{"formula": "tetragonal Zr₄CSb₄", "sg": "I4/mmm", "xc": "PET-OMAD-S (machine-learned potential)", "formation energy [eV atom⁻¹]": -0.01}
{"formula": "orthorhombic Mn₂Ca₃O₇", "sg": "Cmcm", "xc": "PBEsol", "volume [Å³/atom]": 11.0, "lab value": "volume = 11.21 Å³/atom (diffraction)"}
{"formula": "trigonal ordered Si₀.₅Ge₀.₅", "sg": "P3̄m1", "case": "(112̄0) in-plane biaxial strain of +2.4%, no out-of-plane cell relaxation", "xc": "PBE", "lowest q = 0 optical phonon frequency ν_opt (minus sign if imaginary) [cm^-1]": 83.57}
{"formula": "BiSbSe2Te", "case": "sheet", "xc": "PBEsol", "electron affinity (EA) [eV]": 4.77}
{"formula": "rhombohedral ordered GaP₀.₆As₀.₄", "sg": "R3m", "xc": "r²SCAN", "formation energy [eV atom⁻¹]": -0.49}
{"formula": "hexagonal SnCu₃", "sg": "P6₃/mmc", "xc": "PBE", "remark": "doubtful", "DOS near EF (about ±0.2 eV) [states/eV per atom]": 0.289}
{"formula": "tetragonal ordered SrHf₀.₅Zr₀.₅O₃", "sg": "P4/mmm", "case": "at 6 gigapascals", "xc": "PBEsol", "a [angstrom]": 4.070, "length of lattice vector c [angstrom]": 8.141, "mass density [g cm⁻³]": 6.662, "mean NN distance [angstrom]": 2.198, "min. Zr–1NN distance [angstrom]": 2.035, "distance from zirconium to the furthest atom in its first coordination sphere [angstrom]": 2.048}
{"formula": "orthorhombic ordered PbHf₀.₈Zr₀.₂O₃", "sg": "Cmm2", "case": "+1% (001) biaxial strain", "xc": "PBE", "a [angstrom]": 5.943, "cell parameter along the b axis [angstrom]": 29.71, "length of lattice vector c [angstrom]": 4.207, "mass density [g cm⁻³]": 9.306, "mean NN distance [angstrom]": 2.154, "min. Zr–1NN distance [angstrom]": 1.984}